Formula, Space group, System, Theory, Result, experiment
YCo2Ge2, "I4/mmm, tetragonal", -, PBEsol+U, DOS near EF (about ±0.2 eV) 0.649 states/eV per atom, -
Ca6CTeCl6, "P4/mmm, tetragonal", -, PET-OMat-S (machine-learned potential), C44 15.26 GPa; Poisson's ratio (Voigt–Reuss–Hill average) 0.229; vL (polycrystal) 4.887 km s⁻¹; polycrystalline transverse sound velocity 2.898 km s⁻¹; Debye temperature derived from elastic moduli 318.0 K, -
Mn2CrTe6, C2/m, -, mBEEF, calculated band gap 0.00 eV, -
InAl3BAs5, "Cm, monoclinic", -, PBEsol, mh* (harmonic average over directions) 0.171 m₀, -
MgAuAg, "I4mm, tetragonal", -, PBEsol+SOC, calculated band gap 0.00 eV, -
Ti4WMn5, "P4/mmm, tetragonal", -, PBEsol+DMFT, largest long-lived d-shell local moment in the paramagnetic state 0.526 μB; maximum equal-time d-shell moment 1.996 μB; quasiparticle mass enhancement 1.392, -
Rb2SbSeCl5, "I4mm, tetragonal", -, r²SCANh, calculated band gap 1.09 eV, -
TiGeSe, "P4/nmm, tetragonal", -, PBEsol, volume 16.6 A^3/atom, -
LaAsO3, "R3m, rhombohedral", -, PBEsol, average electron effective mass 1.05 m₀, -
Pb2SeS, P4/mmm, -0.75% biaxial strain in the (001) plane, MACE-MPA-0 (machine-learned potential), strain energy per atom 1.205 meV atom⁻¹; avg. in-plane stress (+ = tension) -0.909 GPa, -
MgCdSeTe, "R3m, rhombohedral", (10-10)-plane biaxial strain: +1%, GW (G0W0@r²SCAN), calculated smallest direct gap 2.053 eV, -
chromium monoxide, "P42/mmc, tetragonal", "-2.4% biaxial strain parallel to (001), zero out-of-plane strain", WC, calculated band gap 0.45 eV, -
BaGa2SnO6, P4/mmm, -, r2SCAN, formation enthalpy -1.80 eV atom⁻¹, -
D022 vanadium trialuminide, -, (110)-plane biaxial strain: +2%, PBEsol, volume 14.9 A^3/atom, -
TiSHCl, "R3m, rhombohedral", (0001)-plane biaxial strain: -1.6%, rVV10, average electron effective mass 1.46 m₀, -
delafossite GaCuO2, -, -, MACE-MPA-0 (machine-learned potential), volume 11.5 A^3/atom, volume = 11.32 Å³/atom (diffraction)